When orthorhombic Pb3VN3 [Cmcm, orthorhombic] is calculated with PET-OMAD-S (machine-learned potential), the volume is 18.2 Å3/atom.
When Hg4SSeTe2 [Pm] is calculated with Stillinger-Weber (force field), the volume is 29.9 Å3/atom.
We ran PET-MAD-S 1.6 (machine-learned potential) on rhombohedral BeSnAs2 [R3m, rhombohedral] and found that its volume is 22.5 Å3/atom.
When W3MoS8 [P-6m2] (-3% biaxial strain in the (0001) plane) is calculated with CHGNet 0.3.0+D3(BJ) (machine-learned potential), the volume is 17.1 Å3/atom.
When tetragonal HfZrSi2O8 [I-4m2, tetragonal] (-1.5% biaxial strain in the (110) plane) is calculated with PBEsol, the volume is 10.7 Å3/atom.
When Ge3SiO8 [P2] (-0.75% biaxial strain in the (100) plane) is calculated with rigid-ion Morse (force field), the volume is 9.0 Å3/atom.
We ran PBE on 8H-SiC (-0.75% uniaxial strain along [11-20]) and found that its volume is 10.4 Å3/atom. As measured, unstrained SiC (8-layer polytype, P63mc) has a volume of 10.34 Å³/atom (diffraction).
We ran PBEsol on hexagonal CaHgP [P-62m, hexagonal] and found that its volume is 21.9 Å3/atom.
When Au2Ag3In3 [Pmm2] (-1.5% uniaxial strain along [100]) is calculated with MACE-MPA-0 (machine-learned potential), the volume is 20.1 Å3/atom.
When Zr4Nb2CN5 [Pm] (+2% biaxial strain in the (100) plane) is calculated with SevenNet-l3i5 (machine-learned potential), the volume is 12.2 Å3/atom.
When tetragonal MgSnS2 [P4mm, tetragonal] (at 1 GPa) is calculated with rev-vdW-DF2, the volume is 23.4 Å3/atom.
We ran SevenNet-l3i5 (machine-learned potential) on cubic LaAuCdCu [F-43m, cubic] and found that its volume is 22.2 Å3/atom.
We ran PBE on tetragonal SnGe2Te3 [P4/mmm, tetragonal] (at 6 GPa) and found that its volume is 26.5 Å3/atom.
We ran LDA on CsCl-type CsAu and found that its volume is 33.4 Å3/atom. Experiment gives it a volume of 38.60 Å³/atom (293 K, diffraction).
When rock-salt ScN [Fm-3m] (+2% uniaxial strain along [001]) is calculated with RPBE, the volume is 11.9 Å3/atom. Measurements on unstrained ScN (Fm-3m) find a volume of 11.46 Å³/atom (diffraction).
We ran bond-order (force field) on cubic ZnTe (-1% biaxial strain in the (001) plane) and found that its volume is 27.2 Å3/atom. In the lab, unstrained ZnTe (F-43m) shows a volume of 28.08 Å³/atom (diffraction).
When BiS2 [Pa-3] is calculated with r2SCAN+D4, the volume is 25.1 Å3/atom.
When trigonal SiC5 [P3m1, trigonal] is calculated with r²SCAN, the volume is 7.2 Å3/atom.
When tetragonal NaAgS [I4/mmm, tetragonal] is calculated with LAK, the volume is 28.2 Å3/atom.
We ran PET-MAD-S 1.6 (machine-learned potential) on AlN [Fm-3m] (+1.6% biaxial strain in the (111) plane) and found that its volume is 8.5 Å3/atom. Experimentally, unstrained AlN (P63mc) has a volume of 10.43 Å³/atom (diffraction).
We ran PET-OMat-S (machine-learned potential) on cubic ZrO2 [Fm-3m, cubic] (at 16 GPa) and found that its volume is 10.5 Å3/atom. In experiments on ZrO2 (Fm-3m) at ambient pressure, the volume is 10.99 Å³/atom (diffraction).
We ran PET-OMat-S (machine-learned potential) on orthorhombic MnCoB [Pnma, orthorhombic] (remark: not the ground state) and found that its volume is 9.1 Å3/atom.
We ran PBEsol on orthorhombic Mg3CdSe2Te2 [Pmmm, orthorhombic] and found that its volume is 23.6 Å3/atom.
When monoclinic PtNi3GeSi3 [Pm, monoclinic] is calculated with PET-OMat-S (machine-learned potential), the volume is 13.3 Å3/atom.